Computed values

Sb (P4/mmm) by PET-MAD-S 1.6 (machine-learned potential) → mean atomic volume 29.3 Å^3/atom; vs measured: Sb (R-3m): volume 29.99 Å³/atom (78 K, diffraction)
Sn2GeSi (P3m1), +1.5% biaxial strain in the (0001) plane by PBE → mean atomic volume 29.6 Å^3/atom
Li3SbAs2Cl2 (Fmm2), at 3 GPa by PBEsol → mean atomic volume 18.4 Å^3/atom
ε-FeSi by r²SCAN → mean atomic volume 10.7 Å^3/atom
ordered In0.6Al0.4As (Imm2) by r²SCAN → mean atomic volume 26.0 Å^3/atom
Y2ScGaAlN5 (Cm), -1.5% [100] uniaxial strain by PBEsol → mean atomic volume 11.6 Å^3/atom
RbKAl2Br8 (Cmmm) by rVV10 → mean atomic volume 32.6 Å^3/atom
ordered In0.5Al0.5Sb (P-4m2) by r²SCAN → mean atomic volume 32.2 Å^3/atom
WMoO6 (P4cc) by MACE-MPA-0 (machine-learned potential) → mean atomic volume 14.4 Å^3/atom
KLaZrTiO6 (P2/m), P = 1.5 GPa by PET-OMat-S (machine-learned potential) → mean atomic volume 13.2 Å^3/atom
Ga2AlAsSb2 (Imm2), -2% biaxial strain parallel to (001) by MS2 → mean atomic volume 25.9 Å^3/atom
Sc2GaAlO6 (R3) by LDA → mean atomic volume 9.9 Å^3/atom
BaSnN3 (Pm-3m), P = 1.5 GPa by r²SCAN → mean atomic volume 15.3 Å^3/atom
Y2InN3 (Immm) by SevenNet-0+D3(BJ) (machine-learned potential) → mean atomic volume 14.0 Å^3/atom
Al2BP3 (C222) by PBEsol → mean atomic volume 17.1 Å^3/atom
PtAu (P-6m2) by EAM (force field) (remark: doubtful: it relaxed to a cell whose proportions differ from the given one's by over 8%) → mean atomic volume 17.1 Å^3/atom